Simulation summary

Cs5Sr2As3 (space group I4/mmm), -0.75% biaxial strain in the (100) plane by PBEsol -> energy difference ΔE with respect to the unstrained lattice 0.514 meV/atom, mean in-plane normal stress in the tension-positive convention -0.247 GPa
NaScZn4P4 (space group P2/m, monoclinic) by PET-OMat-S (machine-learned potential) (remark: without LO-TO splitting) -> ω_max(Γ) 330 cm^-1
pre-perovskite PbTiO3, biaxially strained by +2% in the (001) plane by PBEsol -> electron effective mass m* 1.05 m_0
Sn (space group Pm-3m) by LDA -> near-Fermi-level density of states (DOS, window half-width ≈ 0.4 eV) 0.549 states/eV per atom, highest phonon frequency at q = 0 for the cell used in the calculation 123.8 cm^-1
Na2La2Si3O10 (space group I4/mmm, tetragonal), (001)-plane biaxial strain: -2.4%, cell clamped out of plane by PBEsol -> electron effective mass m* 1.21 m_0
Hf2SnGeO8 (space group P2, monoclinic) by r2SCAN -> average distance from the Sn site to its 6 nearest neighbors 2.065 Å
SnGe2Si3N8 (space group Pm, monoclinic), under uniaxial strain of -1% in the [100] direction by SevenNet-0 (machine-learned potential) -> volume per atom 12.2 Å³/atom
VGeSi (space group F222, orthorhombic), biaxially strained by +0.8% in the (010) plane by PBE -> near-Fermi-level density of states (DOS, window half-width ≈ 0.2 eV) 0.653 states/eV per atom, energy difference ΔE with respect to the unstrained lattice 2.135 meV/atom, mean in-plane normal stress in the tension-positive convention 2.925 GPa
Bi2O2Se (space group I4/mmm, tetragonal) by PBE (remark: without LO-TO splitting) -> ω_max(Γ) 417 cm^-1
CaPdCoP2 (space group I-4m2, tetragonal) by PBE -> formation energy -0.76 eV atom⁻¹
TiTa (space group Cmmm, orthorhombic), biaxially strained by +1% in the (010) plane by LDA (remark: doubtful: it includes the strain energy of another functional's geometry) -> energy difference ΔE with respect to the unstrained lattice 11.40 meV/atom
Sc2AlP3 (space group P-6m2, hexagonal), at 10 gigapascals by PET-OMAD-S (machine-learned potential) -> volume per atom 16.3 Å³/atom
rock salt BaS (space group Fm-3m, cubic) by rSCAN -> volume per atom 33.3 Å³/atom [experiment: volume = 32.58 Å³/atom (diffraction)]
AgSb3 (space group Pm-3m) by PBEsol (remark: doubtful: the k-mesh, or the interpolation on it, may be too coarse) -> near-Fermi-level density of states (DOS, window half-width ≈ 0.2 eV) 0.619 states/eV per atom, mean Fermi velocity ⟨vF⟩ 6.872 10⁵ m/s
Hf3Zr2TiN6 (space group C2/m, monoclinic), under uniaxial strain of +1.2% in the [001] direction by PBE -> calculated Eg 0.00 eV
In5P2As2Sb (space group Imm2), -1.5% biaxial strain in the (001) plane by LDA -> energy difference ΔE with respect to the unstrained lattice 3.211 meV/atom, mean in-plane normal stress in the tension-positive convention -1.264 GPa